Simulation summary

compound	symmetry	expt.	theory	remark	result
FeCo$_3$CuAl$_3$	R$\bar{3}$m, rhombohedral	-	r²SCAN	-	maximum atomic magnetic moment μ$_{max}$ 2.87 μ_B; magnetization 0.72 T; absolute spin polarisation at the Fermi level 1 %; FM stabilisation energy against the most favourable competing order 36 meV per magnetic atom
GdPt$_8$Sn	Amm2, orthorhombic	-	r²SCAN	-	maximum atomic magnetic moment μ$_{max}$ 6.99 μ_B; magnetization 0.49 T; absolute spin polarisation at the Fermi level 0.0 %; FM stabilisation energy against the most favourable competing order -2 meV per magnetic atom
Na$_2$NiTiO$_4$	Pmma, orthorhombic	-	r2SCAN+U	-	maximum atomic magnetic moment μ$_{max}$ 1.67 μ_B; magnetization 0.00 T; FM stabilisation energy against the most favourable competing order -36 meV per magnetic atom
Cu$_2$MnS$_2$	P$\bar{3}$m1, trigonal	-	r2SCAN+rVV10	-	maximum atomic magnetic moment μ$_{max}$ 4.34 μ_B; magnetization 0.00 T; FM stabilisation energy against the most favourable competing order -11.2 meV per magnetic atom
calcium ferrite-type NaV$_2$O$_4$	-	-	r²SCAN	-	maximum atomic magnetic moment μ$_{max}$ 1.23 μ_B; magnetization 0.50 T; absolute spin polarisation at the Fermi level 100 %; FM stabilisation energy against the most favourable competing order 20 meV per magnetic atom
K$_2$NiI$_6$	P4/mnc, tetragonal	-	r2SCAN+rVV10	-	maximum atomic magnetic moment μ$_{max}$ 0.92 μ_B; magnetization 0.07 T
CuCl$_2$	C2/m, monoclinic	CuCl2 (monoclinic layered, C2/m): ordered moment 0.5 μB (for Cu, 2 K, neutron powder diffraction)	PBE	-	maximum atomic magnetic moment μ$_{max}$ 0.47 μ_B; magnetization 0.00 T; FM stabilisation energy against the most favourable competing order -29 meV per magnetic atom
TiV$_4$SiSb$_2$	I4/mcm, tetragonal	-	r²SCAN	-	maximum atomic magnetic moment μ$_{max}$ 1.42 μ_B; magnetization 0.00 T; absolute spin polarisation at the Fermi level 0.0 %; FM stabilisation energy against the most favourable competing order -41 meV per magnetic atom
MnS	P63mc	ordered moment 5 μB (wurtzite, for Mn)	HSE06	-	maximum atomic magnetic moment μ$_{max}$ 4.31 μ_B; magnetization 0.00 T; FM stabilisation energy against the most favourable competing order -110 meV per magnetic atom
tetragonal perovskite CaMnO$_3$	-	CaMnO3 (orthorhombic perovskite, Pnma): ordered moment 2.75 μB (for Mn)	r2SCAN+U	-	maximum atomic magnetic moment μ$_{max}$ 2.52 μ_B; magnetization 0.00 T; FM stabilisation energy against the most favourable competing order -39 meV per magnetic atom
Mn$_2$NiAuSn$_2$	P$\bar{4}$m2, tetragonal	-	r²SCAN	-	maximum atomic magnetic moment μ$_{max}$ 4.02 μ_B; magnetization 0.82 T; absolute spin polarisation at the Fermi level 11 %; FM stabilisation energy against the most favourable competing order 32 meV per magnetic atom
KMnWF6	Pmmm	-	r2SCAN+U	-	maximum atomic magnetic moment μ$_{max}$ 4.23 μ_B; magnetization 0.00 T; FM stabilisation energy against the most favourable competing order -21 meV per magnetic atom
NaMnF3	R3	-	r²SCAN	-	maximum atomic magnetic moment μ$_{max}$ 4.24 μ_B; FM stabilisation energy against the most favourable competing order -9.4 meV per magnetic atom
Cs$_2$WCl$_6$	I4/mmm, tetragonal	-	r2SCAN+rVV10	-	maximum atomic magnetic moment μ$_{max}$ 1.17 μ_B; magnetization 0.00 T; FM stabilisation energy against the most favourable competing order -7 meV per magnetic atom
U$_2$Cr	P6/mmm, hexagonal	-	r²SCAN	-	maximum atomic magnetic moment μ$_{max}$ 2.32 μ_B; magnetization 0.00 T; absolute spin polarisation at the Fermi level 0.0 %; FM stabilisation energy against the most favourable competing order -36 meV per magnetic atom
NH$_4$MnF$_3$	P$\bar{4}$m2, tetragonal	-	r2SCAN+rVV10	-	maximum atomic magnetic moment μ$_{max}$ 4.15 μ_B; magnetization 0.00 T; FM stabilisation energy against the most favourable competing order -48 meV per magnetic atom
K$_4$Cu$_4$AlF$_{15}$	P$\bar{1}$, triclinic	-	r²SCAN	-	maximum atomic magnetic moment μ$_{max}$ 0.73 μ_B; magnetization 0.00 T; FM stabilisation energy against the most favourable competing order -46 meV per magnetic atom
MoMnP	Pnma	-	r²SCAN	-	maximum atomic magnetic moment μ$_{max}$ 2.31 μ_B; magnetization 0.00 T; absolute spin polarisation at the Fermi level 0.0 %; FM stabilisation energy against the most favourable competing order -78 meV per magnetic atom
InVO$_3$	Pmmn, orthorhombic	-	r²SCAN	-	maximum atomic magnetic moment μ$_{max}$ 0.75 μ_B
Mn$_2$Co$_6$C	Pm$\bar{3}$m, cubic	-	r²SCAN	-	maximum atomic magnetic moment μ$_{max}$ 3.67 μ_B; magnetization 1.87 T; absolute spin polarisation at the Fermi level 49 %; FM stabilisation energy against the most favourable competing order 26 meV per magnetic atom
CaFe$_2$S$_4$	P2$_1$/c, monoclinic	-	r²SCAN	-	maximum atomic magnetic moment μ$_{max}$ 3.29 μ_B; magnetization 0.00 T; FM stabilisation energy against the most favourable competing order -505 meV per magnetic atom
YV4Fe8	I4/mmm	-	PBE	-	maximum atomic magnetic moment μ$_{max}$ 1.68 μ_B; magnetization 0.64 T; absolute spin polarisation at the Fermi level 7 %
GdPt$_3$Ga$_6$	P$\bar{6}$m2, hexagonal	-	r²SCAN	the magnetic order is undecided	maximum atomic magnetic moment μ$_{max}$ 7.08 μ_B; magnetization 0.47 T; absolute spin polarisation at the Fermi level 2 %; FM stabilisation energy against the most favourable competing order 0.2 meV per magnetic atom
GdOsSi	P4/nmm, tetragonal	-	r²SCAN	-	maximum atomic magnetic moment μ$_{max}$ 7.22 μ_B; magnetization 1.50 T; absolute spin polarisation at the Fermi level 3 %; FM stabilisation energy against the most favourable competing order 20 meV per magnetic atom
2H-TaTe2	P63/mmc	-	r2SCAN+rVV10	the magnetic order is undecided	maximum atomic magnetic moment μ$_{max}$ 0.45 μ_B; absolute spin polarisation at the Fermi level 0.0 %
Ni$_2$CoAlS$_4$	Cm, monoclinic	-	r²SCAN	-	maximum atomic magnetic moment μ$_{max}$ 2.18 μ_B; magnetization 0.00 T
K2Co2O5	C2/m	-	r2SCAN+U	-	maximum atomic magnetic moment μ$_{max}$ 2.77 μ_B; magnetization 0.00 T; FM stabilisation energy against the most favourable competing order -460 meV per magnetic atom
Eu$_2$BN$_2$I	R$\bar{3}$m, rhombohedral	-	r²SCAN	the magnetic order is undecided	maximum atomic magnetic moment μ$_{max}$ 6.70 μ_B; magnetization 1.22 T; FM stabilisation energy against the most favourable competing order 1 meV per magnetic atom
NaPtAu$_2$O$_4$	C2/m, monoclinic	-	r²SCAN	-	maximum atomic magnetic moment μ$_{max}$ 0.13 μ_B; magnetization 0.04 T; absolute spin polarisation at the Fermi level 36 %; FM stabilisation energy against the most favourable competing order 21 meV per magnetic atom
K$_2$CoIO$_6$	I4/mmm, tetragonal	-	r2SCAN+rVV10	-	maximum atomic magnetic moment μ$_{max}$ 2.76 μ_B; magnetization 0.00 T; FM stabilisation energy against the most favourable competing order -73 meV per magnetic atom
Ba$_3$MnGe	P4/nmm, tetragonal	-	r²SCAN	-	maximum atomic magnetic moment μ$_{max}$ 3.96 μ_B; magnetization 0.04 T; absolute spin polarisation at the Fermi level 19 %; FM stabilisation energy against the most favourable competing order -104.3 meV per magnetic atom
SrEuZr2O6	Cmmm	-	r²SCAN	the magnetic order is undecided	maximum atomic magnetic moment μ$_{max}$ 6.77 μ_B; magnetization 0.00 T; absolute spin polarisation at the Fermi level 0.0 %; FM stabilisation energy against the most favourable competing order -1 meV per magnetic atom